## In3Al3P2As4 (space group P3m1)
rMS-RPBEl results
atomic volume: 25.2 Å³/atom

## Na$_3$Sr$_3$AsSb$_2$ (space group P-62m), at 6 GPa
r2SCAN+SOC results
atomic volume: 26.5 Å³/atom

## ScGe$_2$ (space group Cmcm), biaxial ε$_∥$ = -1%, (001) plane
mBEEF results
atomic volume: 18.0 Å³/atom

## cubic Zr$_3$N$_4$, biaxial ε$_∥$ = +2%, (001) plane
PBEsol results
atomic volume: 11.0 Å³/atom
experiment: unstrained Zr3N4 (I-43d): volume = 10.94 Å³/atom (diffraction)

## FePt$_2$ (space group Immm)
MACE-MPA-0 (machine-learned potential) results
atomic volume: 14.7 Å³/atom

## hcp Zn
N12 results
atomic volume: 14.3 Å³/atom
experiment: volume = 15.21 Å³/atom (diffraction)

## CaPt$_3$Cu$_2$ (space group P6/mmm)
r2SCAN results
atomic volume: 16.9 Å³/atom

## Hg3ZnSTe3 (space group R3m), -1.2% biaxial strain in the (11-20) plane
HSE06 results
atomic volume: 30.7 Å³/atom

## Na$_2$Al$_2$S$_3$Te (space group C2)
LDA results
atomic volume: 23.6 Å³/atom

## CaLaPdZn$_2$ (space group Imm2), biaxial ε$_∥$ = +1.2%, (100) plane
r2SCAN+SOC results
atomic volume: 22.8 Å³/atom

## FeSi-type RuSi (space group P213), -1% biaxial strain in the (111) plane
GAM results
atomic volume: 12.3 Å³/atom

## Be$_2$CuGaS$_4$ (space group I-42m)
PBEsol results
atomic volume: 16.1 Å³/atom

## Li$_7$O$_2$I$_3$ (space group I4/mmm)
vdW-DF3-opt1 results
atomic volume: 16.3 Å³/atom

## Zn2SeTe (space group P-4m2)
CHGNet 0.3.0 (machine-learned potential) results
atomic volume: 26.6 Å³/atom

## LiNbPtHg (space group F-43m)
r2SCAN results
atomic volume: 16.1 Å³/atom

## Ru$_2$PdAl$_3$ (space group Cmmm)
LDA results
atomic volume: 13.1 Å³/atom